Cs₂TlRuCl₆ [No. 225]
functional: r2SCAN+rVV10
atomic volume: 30.1 Å3/atom

Y₆Ag₅Sb [No. 71]
functional: r2SCAN
atomic volume: 24.4 Å3/atom

SrMg₅In₂ [No. 71]
functional: r2SCAN
atomic volume: 26.7 Å3/atom

Rb4OBr2 [I4/mmm]
functional: r2SCAN+rVV10
atomic volume: 35.4 Å3/atom
expt.: volume = 36.52 Å³/atom (diffraction)

RbCeMnS₃ [No. 63]
functional: r2SCAN+rVV10
atomic volume: 27.6 Å3/atom

cubic perovskite RbPaO₃
functional: r2SCAN
atomic volume: 16.8 Å3/atom

TiPt₆Zn [No. 123]
functional: r2SCAN
atomic volume: 14.9 Å3/atom

Sr2YPdO6 [Fm-3m]
functional: r2SCAN
atomic volume: 13.8 Å3/atom

ThRhP [No. 194]
functional: r2SCAN
atomic volume: 19.7 Å3/atom

Sr₂Cu₄GeAs₃ [No. 115]
functional: r2SCAN
atomic volume: 18.5 Å3/atom

Cd₂As₃At [No. 15]
functional: r2SCAN+rVV10
atomic volume: 27.0 Å3/atom

ThVO₄Cl [No. 12]
functional: r2SCAN
atomic volume: 17.5 Å3/atom

CaP₃O₉ [No. 20]
functional: r2SCAN
atomic volume: 13.4 Å3/atom

LaY [No. 59]
functional: r2SCAN
atomic volume: 35.8 Å3/atom

Gd₂NF₃ [No. 12]
functional: r2SCAN
atomic volume: 14.4 Å3/atom

C₂₂H₃₀O₆S₂ [No. 2]
functional: r2SCAN+rVV10
atomic volume: 8.7 Å3/atom

HfZr₂Pd₄As₄ [No. 6]
functional: r2SCAN
atomic volume: 18.1 Å3/atom

SrMg₅Cu₂ [No. 71]
functional: r2SCAN
atomic volume: 22.6 Å3/atom

Y4PtAu3 [Pmm2]
functional: r2SCAN
atomic volume: 23.4 Å3/atom

ScAg₄In [No. 216]
functional: r2SCAN
atomic volume: 19.2 Å3/atom

Cu₆MgOF₁₁ [No. 1]
functional: r2SCAN
atomic volume: 12.2 Å3/atom

ScCr₂C₂ [No. 70]
functional: r2SCAN
atomic volume: 11.1 Å3/atom

Rb2CdP2S6 [P21/c]
functional: r2SCAN+rVV10
atomic volume: 26.0 Å3/atom

Gd[B(OH)₄](SO₄)·2H₂O [No. 11]
functional: r2SCAN+rVV10
atomic volume: 9.0 Å3/atom

W₁₂SiB₆ [No. 204]
functional: r2SCAN
atomic volume: 12.3 Å3/atom

NiAuZn₄ [No. 12]
functional: r2SCAN
atomic volume: 13.7 Å3/atom

MgZn₄(Se₂O₄)(Se₂O₅)₂(SeO₃)₂ [No. 1]
functional: r2SCAN
atomic volume: 13.5 Å3/atom

AuSbAs [P213]
functional: r2SCAN
atomic volume: 22.8 Å3/atom

Cs₃PaCl₈ [No. 121]
functional: r2SCAN+rVV10
atomic volume: 34.6 Å3/atom

Au₂InSb [No. 6]
functional: r2SCAN
atomic volume: 22.1 Å3/atom

C₁₄H₁₄CdO₈ [No. 2]
functional: r2SCAN+rVV10
atomic volume: 9.2 Å3/atom

RbKEu2As2 [P4mm]
functional: r2SCAN+rVV10
atomic volume: 36.0 Å3/atom